First-principles data

As measured, EuTiO3 (I4/mcm) has a saturation moment per atom of 1.386 μB (powder, in a saturating field, 1.3 K, saturation magnetisation above 1.4 T). PW91 predicts that EuTiO3 (Pm-3m) has a net magnetic moment μ of 1.4 μB/atom. DFT-r2SCAN predicts that CuCoF5 (Pnma) has a net magnetic moment μ of 0.0 μB/atom. DFT-PBE gives MnV2O6 (C2/m) a net magnetic moment μ of 0.6 μB/atom. r2SCAN+D3(BJ) predicts that HfVCSi (R3m) has a net magnetic moment μ of 0.2 μB/atom.